Computed values

compound  space group  case  method  remark  result  lab value
double perovskite LiLa2RuO6  -  under biaxial strain of -2.25% in the (010) plane, other dimensions fixed  TPSS  -  hole mass (harmonic mean over directions) 2.160 m_e; largest spin moment on one atom 1.900 μB  unstrained LiLa2RuO6 (P21/c): ordered moment = 2.2 μB (for Ru, give or take 0.2, by neutron diffraction)
ScGaO3  C2/m  using the LuGaO3 cell parameters  GGA-PBEsol  doubtful  hole mass (harmonic mean over directions) 1.399 m_e  -
ScBi2FeO6  R3  under biaxial strain of +2% in the (0001) plane, other dimensions fixed  GGA-PBEsol  not the ground state; doubtful  hole mass (harmonic mean over directions) 2.963 m_e  -
Sb3AsS3  R3m  using the Tl3AsS3 cell parameters  GGA-PBEsol  -  hole mass (harmonic mean over directions) 0.523 m_e  -
Ga3P2As  P3m1  -1.6% biaxial strain in the (0001) plane  PBE+D3  -  hole mass (harmonic mean over directions) 0.189 m_e  -
In2B3N5  Fmm2  under 1.5 GPa pressure  rev-vdW-DF2  doubtful  hole mass (harmonic mean over directions) 1.065 m_e  -
NaLiH2S2  Pccm  -  GGA-PBE  -  hole mass (harmonic mean over directions) 1.270 m_e  -
alpha-trisilicon tetranitride  -  [11-20] axis strained by -1.5%, remaining dimensions unchanged  GFN1-xTB (tight binding)  doubtful  hole mass (harmonic mean over directions) 2.468 m_e  -
In3AlN4  Pm  under biaxial strain of +1.5% in the (100) plane, other dimensions fixed  r²SCAN  -  hole mass (harmonic mean over directions) 0.256 m_e; energy relative to the unstrained cell 6.554 meV/atom; mean in-plane stress, positive in tension 5.108 GPa  -
InGaO3  Cm  under biaxial strain of +3% in the (100) plane, other dimensions fixed  GGA-PBE  doubtful  hole mass (harmonic mean over directions) 4.913 m_e  -
SrAl2B2O7  R32  on the lattice of BaAl2B2O7  r²SCAN+rVV10  doubtful  hole mass (harmonic mean over directions) 4.640 m_e  -
Pb2ZrHfO6  Pmm2  +1% biaxial strain in the (001) plane  rSCAN  doubtful  hole mass (harmonic mean over directions) 0.623 m_e  -
SnGe3SSe3  R3m  -  r²SCAN  doubtful  hole mass (harmonic mean over directions) 0.176 m_e  -
Pb4Se3Te  C2/m  -  GGA-PBEsol  doubtful  hole mass (harmonic mean over directions) 0.101 m_e  -
Sn2GeSiO8  Pmmm  +2% biaxial strain in the (100) plane  r²SCAN  -  hole mass (harmonic mean over directions) 1.658 m_e; energy relative to the unstrained cell 8.434 meV/atom; mean in-plane stress, positive in tension 6.596 GPa  -
Lu2GaAlO6  R3  -  GGA-PBE  doubtful  hole mass (harmonic mean over directions) 2.527 m_e  -
Cs2NiO2  I4/mmm  under biaxial strain of -2.4% in the (001) plane, other dimensions fixed  GGA-PBEsol  doubtful  hole mass (harmonic mean over directions) 2.408 m_e  -
TiSn2HfO8  P-1  -  LDA+U  -  hole mass (harmonic mean over directions) 1.696 m_e  -
Sr2OF2  Cmmm  -  GGA-PBEsol  doubtful  hole mass (harmonic mean over directions) 3.067 m_e  -
Sn4S5Se3  P3m1  +3% biaxial strain in the (0001) plane  LDA  -  hole mass (harmonic mean over directions) 0.660 m_e; energy relative to the unstrained cell 17.13 meV/atom; mean in-plane stress, positive in tension 3.834 GPa  -
In5P3As2  R3m  -  r²SCAN  -  hole mass (harmonic mean over directions) 0.124 m_e  -
BaSrZr2O6  Pmm2  +0.75% biaxial strain in the (001) plane  LAK  doubtful  hole mass (harmonic mean over directions) 1.338 m_e  -
W3MoSe8  P-6m2  uniaxial strain ε = +1% along [11-20]  rev-vdW-DF2  -  hole mass (harmonic mean over directions) 0.931 m_e; energy relative to the unstrained cell 1.045 meV/atom; uniaxial stress, positive in tension 1.700 GPa  -
TiSi3O8  R3m  -  LDA  doubtful: the differences between the cells may be largely numerical noise or rounding  hole mass (harmonic mean over directions) 1.458 m_e  -